Calculated properties

Task: estimate the r2SCAN result for chalcopyrite silver aluminium telluride.
Answer: volume per atom 30.7 A^3/atom
In experiments on it, the volume is 29.31 Å³/atom (diffraction).

Task: estimate the HSE06 result for GaAl₂PAs₂ (P3m1) (-3.6% isotropic strain within the (0001) plane).
Answer: calculated smallest valence-to-conduction band gap at the same k-point 2.484 eV

Q: What does PBE0 give for ScGaSi₂O₇ (C2)?
A: The calculated band-gap energy is 6.86 eV.

Q: What does WC give for LiBe₂Ge₂ (P4/nmm)?
A: The volume per atom is 14.4 A^3/atom.

Task: estimate the PBE+D3(BJ) result for In₂AlAs₃ (P3m1).
Answer: volume per atom 26.8 A^3/atom

Q: What does PBE give for TiSiC₂ (P6₃mc) (-1.5% isotropic strain within the (0001) plane)?
A: The volume per atom is 11.6 A^3/atom.

Task: estimate the PBEsol result for Ag₃In₃N₂Bi₂ (P4mm).
Answer: electronic DOS in a window of about ±0.2 eV centered on the Fermi energy 0.399 states/eV per atom

Task: estimate the LDA result for a free-standing 2D crystal of MoSeTe (ε_biax = +2.4% in plane).
Answer: electron affinity χ 4.45 eV